Calculated properties

Ge1 Pb5 Sn2 (Pm)
functional: HSE03
calculated band-gap energy: 0.00 eV

NbWO4 (Pm)
functional: rVV10
calculated band-gap energy: 0.00 eV

Pb2 S1 Se2 Sn2 Te1 (Cm), +3% biaxial strain in the (001) plane, other dimensions held
functional: DFT-HSE06
calculated band-gap energy: 0.82 eV

Ga1 Ge2 Sb1 (I4̄2d), at 4.5 GPa
functional: DFT-HSE06
calculated band-gap energy: 0.64 eV

AgIn2BiS2 (I-4m2)
functional: DFT-HSE06
calculated band-gap energy: 0.00 eV

K2In2PbSn (P4mm)
functional: DFT-r2SCAN
calculated band-gap energy: 0.00 eV

scandium monosulphide (ScS) (P6₃/mmc)
functional: DFT-HSE06
calculated band-gap energy: 0.00 eV
experiment: ScS (Fm-3m): band gap 0 eV (metallic, no gap)

Li3H3N2 (Pm)
functional: DFT-HSE06
calculated band-gap energy: 3.33 eV

Cd1 Na1 S4 Sn1 Tl1 (I4̄)
functional: DFT-r2SCAN
calculated band-gap energy: 2.37 eV

lanthanum lutetium oxide (LaLuO₃) (R3̄)
functional: r²SCAN+D3(BJ)-ATM+SOC
calculated band-gap energy: 4.22 eV
experiment: LaLuO3 (perovskite, Pnma): optical gap 5.6 eV

Ba2 O9 Sr1 Ti3 (P3m1)
functional: DFT-PBEsol
calculated band-gap energy: 2.18 eV

Sr2HfPtO6 (C2/m)
functional: WC
calculated band-gap energy: 1.74 eV

Mg7 S2 Se3 Te2 (R3m), +2% biaxial strain in the (0001) plane, other dimensions held
functional: DD-r²SCANH
calculated band-gap energy: 3.00 eV

Ga1 In1 N4 Y2 (Amm2)
functional: r²SCAN+D3(BJ)
calculated band-gap energy: 0.78 eV

K3PbSe3 (C2/m)
functional: DFT-HSE06
calculated band-gap energy: 1.33 eV

MgCdZnO3 (P-3m1)
functional: DFT-HSE06
calculated band-gap energy: 2.72 eV

selenium(IV) fluoride (SeF₄) (P2₁), at 2 GPa
functional: rMS-RPBEl
calculated band-gap energy: 4.60 eV

Ag5 Pd1 (P6̄2m), on the lattice of Ag5In
functional: optB88-vdW
calculated band-gap energy: 0.00 eV

Ca1 Cl6 Mg1 Tl2 (R3̄)
functional: evGW@r²SCAN
calculated band-gap energy: 7.18 eV

Hg1 Pb4 S3 Se2 (R3m)
functional: DFT-HSE06
calculated band-gap energy: 1.09 eV

W4AlGa (Cmmm)
functional: DFT-HSE06
calculated band-gap energy: 0.00 eV

Ga2 N4 Si1 Zn1 (Pmm2)
functional: PBE0
calculated band-gap energy: 3.13 eV

Ga3 Mo1 Sc2 (R3̄m)
functional: DFT-HSE06
calculated band-gap energy: 0.00 eV

Hf4 In1 Rh1 (P4/mmm), +1.2% biaxial strain in the (001) plane
functional: DFT (LDA)
calculated band-gap energy: 0.00 eV

β-cristobalite SiO2 (I-42d)
functional: DFT-HSE06
calculated band-gap energy: 7.65 eV
experiment: SiO2 (quartz, P3121): band gap 9.0 eV (approximate)

Mg3 Ti2 (R3̄m), on the lattice of Mg3Hf2
functional: DFT (LDA)
calculated band-gap energy: 0.00 eV

Al2 Hf1 Si1 (Cmcm)
functional: SCAN
calculated band-gap energy: 0.00 eV

ordered MgSe₀.₅Te₀.₅ (I4̄2d)
functional: PBE0-1/3+SOC
calculated band-gap energy: 4.20 eV

ordered Si₀.₅Sn₀.₅ (P6₃mc), -1% biaxial strain in the (0001) plane
functional: DFT-PBEsol
calculated band-gap energy: 0.41 eV

Mg4 S1 Se2 Te1 (P4̄m2), +1.6% uniaxial strain along [110], other dimensions held
functional: EV93
calculated band-gap energy: 2.70 eV

Al2 Ge1 Mg1 O6 (R3), on the lattice of MgAl2SnO6
functional: DD-r²SCANH+SOC
calculated band-gap energy: 7.29 eV

GeSi6C (R3m), at 10 GPa
functional: HSE12s+SOC
calculated band-gap energy: 0.00 eV